DFT results

TaCoSi (F-43m, no. 216) by PET-OMat-S (machine-learned potential) => Hill shear modulus 97.11 GPa, polycrystalline Young's modulus (Hill) 249.4 GPa, energy relative to the Pnma phase 105.3 meV/atom, VRH Poisson's ratio 0.284, aggregate compressional wave velocity V_P 5.678 km s⁻¹, aggregate shear-wave velocity V_S 3.119 km s⁻¹
C5H4N2Se2 (P21/m), -1% biaxial strain in the (010) plane by r2SCAN+D3(BJ) => energy relative to the unstrained structure 0.491 meV/atom, average of the two in-plane principal stresses (tension taken as positive) -0.695 GPa
Mn2B (I4/mcm, no. 140), -3% uniaxial deformation along [100] by PET-OMAD-S (machine-learned potential) => energy relative to the unstrained structure 10.16 meV/atom, σ (uniaxial, tension positive) -12.51 GPa
Zr3TaC4 (Pm-3m, no. 221) by r²SCAN => electronic DOS in a window of about ±0.2 eV centered on the Fermi energy 0.177 states/eV per atom, Hill shear modulus 192.9 GPa, polycrystalline Young's modulus (Hill) 463.0 GPa, elastic constant C11 528.4 GPa, elastic constant C12 121.4 GPa, elastic constant C44 186.2 GPa
wurtzite HgTe by LDA => cell volume per atom 33 Å³/atom [observed: HgTe (F-43m): volume = 33.85 Å³/atom (diffraction)]
SrPbSnO4 (Cmcm, no. 63) by MACE-MPA-0 (machine-learned potential) => formation energy per atom -2.0 eV/atom
Ca2MnO3Br (P4/nmm, no. 129) by r²SCAN (remark: not the ground state) => electronic DOS in a window of about ±0.4 eV centered on the Fermi energy 0.145 states/eV per atom, spin polarization near E_F 100 %, max. atomic spin moment m_s 3.341 Bohr magnetons
V4WC4P (R-3m, no. 166) by HSEsol => calculated electronic band gap 0.0 eV
Y2NiZnO6 (R-3, no. 148) by MACE-MPA-0 (machine-learned potential) => elastic constant C44 25.45 GPa, VRH Poisson's ratio 0.415, aggregate compressional wave velocity V_P 5.650 km s⁻¹, aggregate shear-wave velocity V_S 2.155 km s⁻¹, θ_D^el 325.7 K
LaHg2Zn (Fm-3m, no. 225) by GGA-PBEsol => formation energy per atom -0.4 eV/atom
AgSbS (Pnma, no. 62) by r²SCAN => cell volume per atom 27 Å³/atom
W5Al2CN2 (R-3m, no. 166) by rMS-RPBEl => electronic DOS in a window of about ±0.2 eV centered on the Fermi energy 0.620 states/eV per atom
Pt3Te2 (R32, no. 155) by r²SCAN => formation energy per atom -0.3 eV/atom
Fe4Pt3Ni (Pmmm, no. 47) by PET-OMat-S (machine-learned potential) => lowest zone-center optical phonon frequency (negative if imaginary) 81.38 1/cm
Ag3Cu4 (I4/mmm, no. 139), -3% equibiaxial strain in (001) by MVS => calculated electronic band gap 0.0 eV
CdSr2PtO5 (Immm, no. 71) by SevenNet-0 (machine-learned potential) => lowest zone-center optical phonon frequency (negative if imaginary) -216.1 1/cm